{"formula": "KLa3GeTe3", "sg": "I4132, No. 214", "xc": "HSE", "calculated band gap [eV]": 0.6}
{"formula": "Hf3TaNi4InSn3", "sg": "P-42m, No. 111", "xc": "r²SCAN", "volume [Å³ per atom]": 18}
{"formula": "Ag3AuTe2", "sg": "I4132", "xc": "r2SCAN+rVV10", "density [g/cm³]": 9.25, "energy above competing phases [meV/atom]": 2, "cohesive energy [eV/atom]": 3.13, "measured": "density 9.214 g/cm³ (petzite, cubic, 298 K, X-ray density)"}
{"formula": "Sr2MgO2Br2", "sg": "I4/mmm", "xc": "HSE", "calculated band gap [eV]": 5.4}
{"formula": "CuZnSeCl(001) slab", "sg": "Pmmn, No. 59", "xc": "HSE06, as a correction to r2SCAN+rVV10", "remark": "the crystal distorts in a learned potential", "ionisation energy by HSE06 at the most stable face [eV]": 5.56, "electron affinity by HSE06 [eV]": 4.30}
{"formula": "ZrTiNi2", "sg": "Amm2", "xc": "r²SCAN", "bulk modulus [GPa]": 152}
{"formula": "Pb2MgSe3", "sg": "P21/m, No. 11", "xc": "r2SCAN+rVV10", "volume [Å³ per atom]": 26}
{"formula": "MoHg7As7P6(01-15) slab", "sg": "R3, No. 146", "xc": "r²SCAN", "remark": "perhaps lowered by a distortion", "surface energy [J/m²]": 0.2}
{"formula": "Fr2O (francium oxide)", "sg": "R-3m, No. 166", "xc": "r2SCAN+rVV10", "net magnetic moment [μB per atom]": 0.0}
{"formula": "Ag3B5O9", "sg": "P212121, No. 19", "xc": "r²SCAN", "net magnetic moment [μB per atom]": 0.0}
{"formula": "Mg22SnTe24", "sg": "Pmm2, No. 25", "xc": "r²SCAN", "net magnetic moment [μB per atom]": 0.0}
{"formula": "ZrNbSi", "sg": "I4/mmm, No. 139", "xc": "r²SCAN", "density [g/cm³]": 6.48, "cohesive energy [eV/atom]": 6.40, "states at Fermi level [per eV per atom]": 0.452}
{"formula": "Fe2AsP3", "sg": "Pm, No. 6", "xc": "r2SCAN+rVV10", "formation energy [eV per atom]": -0.4}
{"formula": "Zn(OH)Cl", "sg": "P63mc, No. 186", "xc": "HSE", "calculated band gap [eV]": 4.5}
{"formula": "Hf2CBi2", "sg": "R-3m", "xc": "vdW-DF-cx", "volume [Å³ per atom]": 22}
{"formula": "Ag2ZnBe3Al2Te8", "sg": "P1", "case": "face: (1 0 0)", "xc": "a search for surface states (r2SCAN+rVV10)", "remark": "may differ on a face or cut of like energy", "calculated gap at the face [eV]": 1.88}
{"formula": "Mg3Al14O24", "sg": "Cm, No. 8", "case": "neutral V_{Al}, Al-rich regime", "xc": "r²SCAN", "formation energy [eV]": 11.9}
{"formula": "CdCN2 (cadmium carbodiimide)", "sg": "R-3m, No. 166", "xc": "r²SCAN", "volume [Å³ per atom]": 13, "measured": "volume 13.10 Å³/atom (diffraction)"}
{"formula": "NbNiP", "sg": "Pnma, No. 62", "xc": "r²SCAN", "formation energy [eV per atom]": -0.9}
{"formula": "VSbO5", "sg": "P-1, No. 2", "case": "neutral v_{O}, O-rich regime", "xc": "r²SCAN", "formation energy [eV]": 2.7}
{"formula": "Ni2IrPt2Cu9Ga2", "sg": "P2/m", "xc": "r2SCAN+rVV10", "volume [Å³ per atom]": 12}
{"formula": "LiThCu4", "sg": "F-43m, No. 216", "xc": "r²SCAN", "mean energy of a set of vacancies [eV]": 1.22}
{"formula": "Sr4Ta6O19", "sg": "I23, No. 197", "xc": "r²SCAN", "volume [Å³ per atom]": 15}
{"formula": "Li2GaRhTi2O8", "sg": "P212121, No. 19", "xc": "r²SCAN", "density [g/cm³]": 4.75, "energy above competing phases [meV/atom]": 11, "cohesive energy [eV/atom]": 5.59}
{"formula": "Zn4B6O12S", "sg": "I-43m, No. 217", "xc": "r²SCAN", "formation energy [eV per atom]": -2.3}
{"formula": "CoCl2 (cobalt dichloride)", "sg": "P42/nmc, No. 137", "xc": "r2SCAN+U+rVV10", "density [g/cm³]": 3.03, "measured": "CoCl2 (CdCl2 type, R-3m): density 3.356 g/cm³"}
{"formula": "SrLaTl2", "sg": "P4/mmm, No. 123", "xc": "r²SCAN", "formation energy [eV per atom]": -0.5}
{"formula": "In2Rh2O7", "sg": "Fd-3m", "xc": "r²SCAN", "density [g/cm³]": 7.39, "energy above competing phases [meV/atom]": 41, "cohesive energy [eV/atom]": 4.55, "states at Fermi level [per eV per atom]": 0.38}
{"formula": "MgZn4S5", "sg": "I-4m2, No. 119", "xc": "r²SCAN", "density [g/cm³]": 3.67, "energy above competing phases [meV/atom]": 14, "cohesive energy [eV/atom]": 3.34}
{"formula": "Cs2Cd3S4", "sg": "Ibam, No. 72", "xc": "r2SCAN+rVV10", "shear modulus [GPa]": 14, "Young's modulus [GPa]": 37}
{"formula": "Be3WN4", "sg": "Pmn21, No. 31", "case": "vanadium atom occupying a beryllium lattice site", "xc": "r2SCAN, against HSE06's band edges", "defect's donor level, below the conduction-band bottom [eV]": 0.98, "defect's acceptor level, above the valence-band top [eV]": 3.59, "depth of V's deepest level [eV]": 1.96}
{"formula": "ScVO4 (scandium orthovanadate)", "sg": "P-1, No. 2", "xc": "r2SCAN+rVV10", "net magnetic moment [μB per atom]": 0.0}